| Formula | Space group | System | Functional | Remark | Result | observed |
|---|---|---|---|---|---|---|
| C9H11NO3 | #1 | under 1 GPa pressure | GW (G₀W₀@r2SCAN) | - | calculated electronic band gap 5.83 eV | - |
| Cd2SnSe3S | #8 | uniaxial strain ∥ [001]: +2.4% | PBEsol | - | hole effective mass m_h* harmonically averaged over directions 0.321 m_0; E(ε) − E(0) 1.800 meV/atom; tension-positive uniaxial stress 0.951 GPa | - |
| Sc6FeAl2 | P-62m | - | MACE-MPA-0 (machine-learned potential) | - | single-crystal elastic constant C44 38.98 GPa; Hill-averaged Poisson ratio 0.289; polycrystalline longitudinal sound velocity 5.518 km/s; speed of sound (shear waves, polycrystal) 3.007 km/s; Debye temperature Θ_D from the average sound velocity 364.5 K | - |
| Ba6Re2N6O | #148 | (0001)-plane biaxial strain: +1.6% | PBEsol | - | out-of-plane strain normal to (0001) -1.229 % | - |
| Ca2Au4GaGe3 | #115 | - | MACE-MPA-0 (machine-learned potential) | - | single-crystal elastic constant C44 18.40 GPa; Hill-averaged Poisson ratio 0.393; polycrystalline longitudinal sound velocity 3.184 km/s; speed of sound (shear waves, polycrystal) 1.338 km/s; Debye temperature Θ_D from the average sound velocity 162.6 K | - |
| Co3Rh3Pt2 | #25 | - | PBEsol | - | ΔE_f 0.01 eV/atom | - |
| Y3MnAl3Sn2 | #189 | - | MACE-MPA-0 (machine-learned potential) | without LO-TO splitting | highest-frequency Γ mode without LO–TO splitting 278 cm-1 | - |
| Ba2GaNbO6 | #225 | - | DD-r2SCANH | - | calculated minimum direct energy gap 5.552 eV | - |
| La2Y2O4I3Br | I4mm | - | rev-vdW-DF2 | - | ΔE_f -3.09 eV/atom | - |
| CoCrS2Br2 | - | sheet, +1% uniaxial strain along a shortest lattice vector | PBEsol | - | resulting in-plane strain in the transverse direction -0.086 % | - |
| CsMg4N2As | P4/mmm | - | r²SCAN | - | median energy of optical transitions 4.892 eV | - |
| BaSrScFeO6 | #216 | - | r²SCAN | not the ground state | ΔE_f -2.76 eV/atom | - |
| KVN2 | Fd-3m | - | r²SCAN | - | calculated electronic band gap 0.79 eV | - |
| ZnPo | P63mc | +1% biaxial strain in the (0001) plane | LDA | - | volume 30.6 Å^3/atom | unstrained ZnPo (F-43m): volume = 31.39 Å³/atom (diffraction) |
| ScNiBi2 | #129 | under 0.5 GPa pressure | r²SCAN | - | density of states N(E) averaged over approximately E_F ± 0.2 eV 0.586 states/eV per atom | - |
| Fr8HfZrTe8 | Amm2 | - | HSE06 | - | volume 54.2 Å^3/atom | - |
| Nb3Co2NiSi3 | #156 | uniaxial strain ∥ [0001]: +1% | optB88-vdW | - | density of states N(E) averaged over approximately E_F ± 0.2 eV 0.406 states/eV per atom | - |
| ScHfAl4 | #216 | - | PBEsol | - | bulk elastic modulus 109 GPa | - |
| Sc2TaFe2 | #65 | - | MACE-MPA-0 (machine-learned potential) | - | volume 17.2 Å^3/atom | - |
| Cd7HgSe7Te | #156 | - | r²SCAN | - | volume 29.8 Å^3/atom | - |
| Pd2AuAgSn4 | #164 | - | OFR2 | - | volume 21.0 Å^3/atom | - |
| Eu2MgZnAl6 | #21 | (100)-plane biaxial strain: -1.5% | HSE06 | - | calculated electronic band gap 0.00 eV | - |
| SrPbTe2 | P4/mmm | - | PBEsol | - | calculated density 6.553 g/cm^3; average distance from each atom to its closest neighbor 3.265 Å; lattice parameter a 4.620 Å; c-axis length 6.530 Å; average Sr-site bond length (6 nearest neighbors) 3.266 Å | - |
| In3Al2Sb3As2 | #8 | (001)-plane biaxial strain: +2% | PBEsol | doubtful: the gap is so narrow that the bands may be crossed or inverted | calculated minimum direct energy gap 0.024 eV | - |
| CuBiS2 | #122 | - | PET-OMAD-S (machine-learned potential) | - | volume 23.5 Å^3/atom | CuBiS2 (Pnma): volume = 21.85 Å³/atom (diffraction) |
| CsMnBr3 | P63/mmc | - | HISS | not the ground state | magnetic moment per atom 1.00 μ_B/atom | - |
| CrAs2 | #187 | - | r²SCAN | - | calculated density 6.519 g/cm^3; average distance from each atom to its closest neighbor 2.400 Å; lattice parameter a 3.351 Å; c-axis length 5.285 Å; mean first-shell distance ⟨R⟩ for the As site 2.400 Å | - |
| Mg2SnSiN4 | #121 | under 3 GPa pressure | MACE-MPA-0+D3(BJ) (machine-learned potential) | - | volume 11.9 Å^3/atom | - |
| MnFe | Cmmm | +1.2% biaxial strain in the (010) plane | HSE12s | doubtful: the run may have ended in a false, metastable or unconverged electronic or spin state | density of states N(E) averaged over approximately E_F ± 0.2 eV 0.410 states/eV per atom; spin polarisation in the vicinity of the Fermi level -52.53 %; largest local spin magnetic moment μ_spin 3.650 μB | - |
| MgAg2F8 | #97 | - | TM | - | calculated minimum direct energy gap 1.193 eV | - |
| Cd2MgS3 | Cc | - | r2SCAN0 | - | calculated minimum direct energy gap 3.880 eV | - |
| MoWC2 | P-6m2 | - | HSEsol | - | calculated electronic band gap 0.00 eV | band gap = 0 eV (hexagonal, a metal, no gap) |